Calculated properties

The (010) face of Ga₂Al₃ (Immm, No. 71) (10.3 Å thick film) was studied in DFT-PBEsol, where its average nearest-neighbor distance equals 2.800 Å, its separation of the film's two opposite outermost atomic planes equals 8.521 Å and its shortest interatomic distance equals 2.772 Å.
Within DFT (LDA), Ga₂AlInO₆ (R3, No. 146) (remark: doubtful) is found to have a mh* (harmonic average over directions) of 1.459 m0.
The (001) face of rock-salt ZrC (Fm3̄m, No. 225) (4.7 Å thick film) was studied in rVV10, where its DOS within ~0.2 eV of EF equals 0.108 states/eV per atom.
Fe₃CoNi₂ (P4/mmm, No. 123) was studied in revPBE, where its DOS within ~0.4 eV of EF equals 0.943 states/eV per atom, its spin polarization near the Fermi level equals -32.66 % and its max. atomic spin moment ms equals 2.656 μ_B.
Within DFT (LDA), the (010) face of SnS (Pnma, No. 62) (6.0 Å thick film) is found to have a calculated bandgap energy of 0.67 eV. As measured, bulk SnS (orthorhombic, Pnma) has a band gap of 1.08 eV (single crystal, 300 K, indirect, optical absorption).
N substituting for O (next to 2 Ge and 1 Ti) in TiGeO4 (Cmmm) (25% N) was studied in TASK, where its net spin magnetisation per cell equals 1 μ_B and its max. atomic spin moment ms equals 0.363 μ_B.
The (010) face of CoAs (Pnma, No. 62) (7.0 Å thick film) was studied in r2SCAN+rVV10 (remark: doubtful: it includes the strain energy of another functional's geometry), where its surface energy σ equals 1.58 J/m^2.
The (010) face of GeSiO₄ (Pmn2₁, No. 31) (17.3 Å thick film) was studied in DFT-PBE, where its E_vac − E_CBM equals 5.23 eV.
Within DFT-PBEsol, a v_{Si}× center (site 5 of 7) in Si₇C (C2/m, No. 12) (supercell of 32 atoms, under silicon-rich conditions) is found to have a formation energy E_f of 2.12 eV.
The (100) face of Pb₂SSe (P4/nmm, No. 129) (6.4 Å thick film) was studied in DFT-PBEsol, where its E_vac − E_CBM equals 3.99 eV.
A Fe_{Co} center in CoPt₂Ni (Cmmm, No. 65) (doped with 25% iron) was studied in DFT-PBEsol, where its unit-cell edge length a equals 5.350 Å, its b-axis lattice constant equals 14.50 Å, its c lattice constant equals 2.675 Å, its mean distance between the dopant and its 12 nearest neighbours equals 2.642 Å and its atomic volume change ΔΩ/Ω0 equals 0.510 %.
WSeS (P6̄m2, No. 187) was studied in HSE06@PBE, where its calculated max. energy gap near EF equals 1.028 eV and its calculated energy separation between the highest filled and lowest empty states equals 1.028 eV. In the lab, WSeS (P3m1) shows an optical gap of 1.89 eV (film, 1 layer, 4 K, reflectance contrast and photoluminescence).